First-principles data

| crystal | symmetry | system | experimental value | functional | cell volume per atom [Å³ per atom] |
|---|---|---|---|---|---|
| Ga4In3P3As4 | R3m, #160 | - | - | DFT-PBEsol | 23.9 |
| Sn3GeTe4 | Cmmm, #65 | - | - | GAM | 34.7 |
| SrCaZnP2 | Cmc21 | -3% biaxial strain in the (001) plane | - | PET-OMat-S+D3(BJ) (machine-learned potential) | 21.9 |
| SrPdCuZn | R3m | - | - | DFT-PBEsol | 20.8 |
| SiO2 | Cc, #9 | (001)-plane biaxial strain: +1.5% | unstrained SiO2 (Cc): volume 14.74 Å³/atom (diffraction) | DFT-HSE06 | 16.1 |
| Y6N5F | C2/m | - | - | DFT-PBEsol | 14.3 |
| Y4SiO8 | C2/m, #12 | at a pressure of 1.5 GPa | - | SevenNet-l3i5 (machine-learned potential) | 13.9 |
| AlAu2Pd2 | I4/mmm, #139 | - | - | SCAN+rVV10 | 15.2 |
| Al5Co4Mo | P4/mmm, #123 | - | - | DFT-PBEsol | 12.0 |
| C10H8BF2N2 | P-1, #2 | - | - | rVV10 | 9.5 |
| Al5InP2As4 | P3m1, #156 | - | - | GFN1-xTB (tight binding) | 22.3 |
| BiInSe2 | R3m, #160 | R3m ordering, 40% unlike pairs | - | DFT-PBEsol | 28.2 |
| MoK2OCl5 | I4mm, #107 | - | MoK2OCl5 (Pnma): volume 25.21 Å³/atom (diffraction) | DFT-r2SCAN | 25.6 |
| Mg3Cd3S2Se4 | P3m1, #156 | - | - | SevenNet-0 (machine-learned potential) | 27.2 |
| SnY4La4Ge3S2 | Amm2, #38 | - | - | MACE-MPA-0 (machine-learned potential) | 29.5 |
| FeRhCaAsP | Imm2, #44 | - | - | mBEEF | 16.7 |